DFT results

Calculations on ZnPrLi4Sb3 (R3m) with r2SCAN+rVV10 yield a mean atomic volume of 22.2 Å^3/atom.
Calculations on 9R-NiCsF3 with r2SCAN yield a mean atomic volume of 16.1 Å^3/atom. When NiCsF3 (P63/mmc) is measured, the volume is 17.60 Å³/atom (diffraction).
With r2SCAN, we obtain for KHS (P4/nmm) a mean atomic volume of 22.5 Å^3/atom.
With r2SCAN, we obtain for RhAuRb2Cl6 (Fm-3m) a mean atomic volume of 25.2 Å^3/atom.
With r2SCAN, we obtain for Ti3TaC4 (I4/mmm) a mean atomic volume of 10.4 Å^3/atom.
Calculations on laflammeite (Pb2Pd3S2) with r2SCAN yield a mean atomic volume of 21.1 Å^3/atom.
Calculations on MnCl2 (I-42d) with r2SCAN+U+rVV10 yield a mean atomic volume of 26.2 Å^3/atom.
Calculations on Nb2Pr3N6 (I4/mmm) with r2SCAN yield a mean atomic volume of 14.9 Å^3/atom.
Calculations on CaNiBN (P4/nmm) with r2SCAN yield a mean atomic volume of 11.7 Å^3/atom.
With r2SCAN, we obtain for PdF2 (P-31m) a mean atomic volume of 13.6 Å^3/atom. Experimentally, PdF2 (P42/mnm) has a volume of 13.87 Å³/atom (diffraction).
With r2SCAN+rVV10, we obtain for CuLi2RbS2 (I4/mmm) a mean atomic volume of 21.4 Å^3/atom.
With r2SCANh, we obtain for FeCsF4 (P4/mmm) a mean atomic volume of 16.8 Å^3/atom.
Calculations on ThOTe (P4/nmm) with PBE yield a mean atomic volume of 22.0 Å^3/atom. When ThOTe (P4/nmm) is measured, the volume is 21.27 Å³/atom (100 K, diffraction).
With PBE, we obtain for Re2Ta3C3 (I4/mmm) a mean atomic volume of 12.2 Å^3/atom.
With r2SCAN, we obtain for LiPdSn4 (I4/mcm) a mean atomic volume of 22.0 Å^3/atom.
Calculations on YAgPb (P-62m) with r2SCAN yield a mean atomic volume of 24.6 Å^3/atom.
With r2SCAN, we obtain for Mn2CoPt4 (P2/m) a mean atomic volume of 14.4 Å^3/atom.
Calculations on CdRaSiTe4 (P2) with HSE06+D3 yield a mean atomic volume of 36.0 Å^3/atom.
Calculations on HfIBr2 (Pm) with HSEsol yield a mean atomic volume of 35.5 Å^3/atom.
Calculations on CrBa2F6 (I4/mmm) with r2SCAN yield a mean atomic volume of 15.5 Å^3/atom.
With r2SCAN, we obtain for Cs2BiCuBr6 (Fm-3m) (no spin) a mean atomic volume of 33.8 Å^3/atom.
With r2SCAN+rVV10, we obtain for Y3Ca2K3Se8 (Pm) a mean atomic volume of 27.9 Å^3/atom.
Calculations on OsMnSr2O6 (I4/m) with r2SCAN yield a mean atomic volume of 12.1 Å^3/atom.
Calculations on CrTiSc2C4 (Immm) with r2SCAN yield a mean atomic volume of 10.9 Å^3/atom.